DFT results

BiCsF4 (P-3m1, no. 164)
functional: HSE06
calculated electronic band gap: 6.1 eV

K2SiAs2 (Ibam)
functional: HSEsol
calculated electronic band gap: 1.7 eV

Cs2Te (Fm-3m, no. 225)
functional: HSE06
calculated electronic band gap: 2.6 eV
observed: Cs2Te (Pnma): band gap = 3.3 eV

Rb2Cs2SeS3 (Pmm2, no. 25)
functional: HSE06
calculated electronic band gap: 2.4 eV

Li2SO4 (Cmcm, no. 63)
functional: HSE06
calculated electronic band gap: 8.3 eV

BiBaRbF6 (P3, no. 143)
functional: HSE06
calculated electronic band gap: 6.9 eV

defect chalcopyrite Ga2HgS4
functional: DD-RSH-CAM with spin-orbit coupling
calculated electronic band gap: 3.1 eV
observed: band gap = 2.84 eV (single crystal, photoelectric measurements)

Ti2CaO4 (Cmcm, no. 63)
functional: HSE06
calculated electronic band gap: 0.0 eV

IrScSi (Pnma, no. 62)
functional: r²SCAN
calculated electronic band gap: 0.0 eV

PtK2Te2 (Immm, no. 71)
functional: HSE06
calculated electronic band gap: 1.5 eV

LuOI (P4/nmm)
functional: an optimally tuned hybrid with spin-orbit coupling
calculated electronic band gap: 5.1 eV

AlK2Cl4F (P4/mmm, no. 123)
functional: HSE06
calculated electronic band gap: 6.3 eV

YLuO2I2 (R3m, no. 160)
functional: DD-r2SCANH with spin-orbit coupling
calculated electronic band gap: 3.5 eV

defect chalcopyrite Ga2CdTe4
functional: HSE06
calculated electronic band gap: 1.9 eV

Th2N2Po (I4/mmm, no. 139)
functional: HSE06
calculated electronic band gap: 2.0 eV

V2Tl4O7 (P-3m1, no. 164)
functional: r2SCAN+rVV10
calculated electronic band gap: 2.5 eV

Na2Ba2Pt12Ga3 (C2/m)
functional: r²SCAN
calculated electronic band gap: 0.0 eV

Ta2CeB2 (Pmmn, no. 59), spin-unpolarized
functional: PBE
calculated electronic band gap: 0.0 eV

CsKCl2O8 (R-3m, no. 166)
functional: HSE06
calculated electronic band gap: 8.0 eV

sulvanite-type TaCu3Te4
functional: HSE06
calculated electronic band gap: 1.8 eV

Zn2SrP2 (P-3m1, no. 164)
functional: HSE06
calculated electronic band gap: 1.5 eV
observed: optical gap = 1.7 eV (an indirect gap, at an unstated temperature, from a diffuse-reflectance Tauc plot, on a powder)

fergusonite LuNbO4 (C2/c)
functional: HSE06
calculated electronic band gap: 5.2 eV

Ge3TeSe2 (R3m)
functional: HSE06
calculated electronic band gap: 0.1 eV

BaXeF8 (P1, no. 1)
functional: r²SCAN
calculated electronic band gap: 3.5 eV

La2MgO4 (Cmce)
functional: DD-r2SCANH with spin-orbit coupling
calculated electronic band gap: 5.5 eV

LaZn2 (Fd-3m)
functional: PBE
calculated electronic band gap: 0.0 eV

Cr3MnNaS6 (C2, no. 5)
functional: HSE06
calculated electronic band gap: 1.9 eV

SbBO3 (R3c, no. 161)
functional: HSE06
calculated electronic band gap: 4.7 eV

BaSr5O6 (Cmmm), start: r²SCAN
functional: GW (G0W0@r2SCAN)
calculated electronic band gap: 4.7 eV

FeBaO2F (Imma, no. 74)
functional: r²SCAN
calculated electronic band gap: 1.9 eV

NaScRhAs (F-43m)
functional: HSE06
calculated electronic band gap: 0.1 eV

CsCuF3 (I4/mcm)
functional: HSE06
calculated electronic band gap: 4.9 eV